{"formula": "GaAl3BSb5", "sg": "R3m, No. 160", "xc": "GGA-PBEsol", "volume [Å³ per atom]": 27}
{"formula": "Co3Ni2 intermetallic", "sg": "P-3m1, No. 164", "xc": "GGA-PBEsol", "volume [Å³ per atom]": 10}
{"formula": "ordered Li3As0.5Sb0.5", "sg": "P-6m2, No. 187", "xc": "BEEF-vdW", "formation energy [eV per atom]": -0.7}
{"formula": "RuIr3", "sg": "Pm-3m", "case": "on the lattice of FeIr3", "xc": "r²SCAN", "Poisson's ratio (Hill average)": 0.233, "longitudinal speed of sound in a polycrystal [km/s]": 6.053, "transverse speed of sound in a polycrystal [km/s]": 3.572, "elastic Debye temperature [K]": 490.1}
{"formula": "rhombohedral LaAlO3", "sg": "R-3c", "xc": "HSE", "volume [Å³ per atom]": 11, "expt.": "volume 10.85 Å³/atom (diffraction)"}
{"formula": "HfSn4Se10", "sg": "P-3m1", "xc": "LDA", "hole mass (harmonic mean over directions) [m_e]": 0.241}
{"formula": "Ta3Ru2CN4", "sg": "P3m1", "xc": "LDA", "formation energy [eV per atom]": -0.6}
{"formula": "Ta5WMn4 intermetallic", "sg": "P4/mmm, No. 123", "xc": "LDA", "remark": "doubtful: it includes the strain energy of another functional's geometry", "formation energy [eV per atom]": -0.2}
{"formula": "Hg5SSeTe3", "sg": "R3m, No. 160", "case": "(0001) biaxial strain, ε = -0.8%", "xc": "HSE", "calculated band gap [eV]": 0.0}
{"formula": "Pb2Sn6Se7S", "sg": "Cm, No. 8", "case": "(010) biaxial strain, ε = -1%", "xc": "optPBE-vdW", "calculated band gap [eV]": 0.5}
{"formula": "Bi2Sn3P6", "sg": "R3m", "case": "on the lattice of Bi2Sn3As6", "xc": "rSCAN", "density of states within about 0.4 eV of the Fermi level [states/eV per atom]": 0.224}
{"formula": "La3Au3Bi4 intermetallic", "sg": "I-43d, No. 220", "case": "at a pressure of 0.5 GPa", "xc": "HSE", "lattice constant a [Å]": 10.33, "density [g/cm³]": 11.10, "mean distance to the nearest neighbour [Å]": 2.983, "shortest distance from Au to its first shell of neighbours [Å]": 2.905, "longest distance from Au to its first shell of neighbours [Å]": 3.164, "change in volume [%]": -0.639}
{"formula": "Co3Ni2Cu", "sg": "C2/m", "xc": "SevenNet-0 (machine-learned potential)", "shear modulus (Hill average) [GPa]": 55.87, "Young's modulus (Hill average) [GPa]": 152.6, "Poisson's ratio (Hill average)": 0.366, "longitudinal speed of sound in a polycrystal [km/s]": 5.444, "transverse speed of sound in a polycrystal [km/s]": 2.504, "elastic Debye temperature [K]": 376.5}
{"formula": "molybdenum zirconium vanadium selenide (MoZrV2Se8)", "sg": "P2/m, No. 10", "case": "at a pressure of 1 GPa", "xc": "HSE06+D3(BJ)", "calculated band gap [eV]": 0.0}
{"formula": "Zn6SSe2Te3", "sg": "Pm, No. 6", "xc": "HSE06@PBE", "calculated band gap [eV]": 1.9}
{"formula": "Ge2O3", "sg": "Pnma, No. 62", "xc": "HSE", "calculated smallest direct gap [eV]": 4.058}
{"formula": "Cd4SSeTe2", "sg": "I-42m, No. 121", "xc": "PET-MAD-S 1.6 (machine-learned potential)", "elastic constant C44 [GPa]": 19.03, "Poisson's ratio (Hill average)": 0.361, "longitudinal speed of sound in a polycrystal [km/s]": 3.370, "transverse speed of sound in a polycrystal [km/s]": 1.569, "elastic Debye temperature [K]": 167.5}
{"formula": "NbRu2Ni3Al4 intermetallic", "sg": "P4mm, No. 99", "xc": "r²SCAN", "density [g/cm³]": 7.408, "mean distance to the nearest neighbour [Å]": 2.532, "lattice constant a [Å]": 2.976, "lattice constant c [Å]": 14.65, "mean distance from the Nb site to its 14 nearest neighbours [Å]": 2.833}
{"formula": "AlTa2W5 intermetallic", "sg": "Pm, No. 6", "xc": "MACE-MPA-0 (machine-learned potential)", "volume [Å³ per atom]": 16}
{"formula": "Fe3Sn4 intermetallic", "sg": "C2/m, No. 12", "case": "at a pressure of 1.5 GPa", "xc": "PBEsol+DMFT", "largest lasting moment of a d shell in the paramagnet [μB]": 1.263, "largest instantaneous moment of a d shell [μB]": 2.063, "mass enhancement of the quasiparticles": 2.836}
{"formula": "Ti4SnSiN2", "sg": "P-6m2, No. 187", "xc": "HSE", "remark": "without LO-TO splitting", "highest zone-center phonon frequency [cm⁻¹]": 575}
{"formula": "In2Al2BP5", "sg": "Cm", "case": "+1.2% biaxial strain in the (010) plane", "xc": "SCAN+rVV10", "calculated smallest direct gap [eV]": 1.043}
{"formula": "C12Cl8N4S2", "sg": "C2/m, No. 12", "case": "at a pressure of 3 GPa", "xc": "rVV10", "volume [Å³ per atom]": 15}
{"formula": "Kr", "sg": "Im-3m, No. 229", "case": "at a pressure of 2 GPa", "xc": "PET-MAD-S 1.6+D3(BJ) (machine-learned potential)", "volume [Å³ per atom]": 36}
{"formula": "TiCoPtAl intermetallic", "sg": "F-43m, No. 216", "case": "+2.4% uniaxial deformation along [001]", "xc": "GGA-PBEsol", "density of states within about 0.2 eV of the Fermi level [states/eV per atom]": 0.757, "mean Fermi velocity [10⁵ m/s]": 2.463, "spin polarisation near the Fermi level [%]": -0.12, "largest spin moment on one atom [μB]": 1.118, "magnetocrystalline anisotropy (positive for an easy axis) [meV/atom]": -0.053, "magnetocrystalline anisotropy per volume (positive for an easy axis) [MJ/m³]": -0.625}
{"formula": "ruthenium boride (Ru3B2)", "sg": "Imma, No. 74", "xc": "GGA-PBEsol", "density of states within about 0.2 eV of the Fermi level [states/eV per atom]": 0.758}
{"formula": "La2Fe2Ag intermetallic", "sg": "Cmmm, No. 65", "xc": "MACE-MPA-0 (machine-learned potential)", "volume [Å³ per atom]": 23}
{"formula": "BaGdO6I", "sg": "P312, No. 149", "xc": "HSE", "calculated band gap [eV]": 3.8}
{"formula": "hafnium tantalum vanadium carbide (HfTaV2C4)", "sg": "C2/m, No. 12", "case": "+4.5% axial strain along [100] at fixed cross-section", "xc": "r²SCAN", "mean distance to the nearest neighbour [Å]": 2.161, "shortest distance from Hf to its first shell of neighbours [Å]": 2.265, "longest distance from Hf to its first shell of neighbours [Å]": 2.287}
{"formula": "CuMn2GeO6", "sg": "R3", "xc": "GGA-PBEsol", "net magnetic moment [μB per atom]": 0.1}
{"formula": "Ni9GaGe2", "sg": "I4/mmm", "case": "I4/mmm order with 67% unlike pairs", "xc": "SevenNet-l3i5 (machine-learned potential)", "volume [Å³ per atom]": 11}
{"formula": "Sr2CoZnO2S2", "sg": "P3m1, No. 156", "xc": "MACE-MPA-0 (machine-learned potential)", "remark": "without LO-TO splitting", "highest zone-center phonon frequency [cm⁻¹]": 558}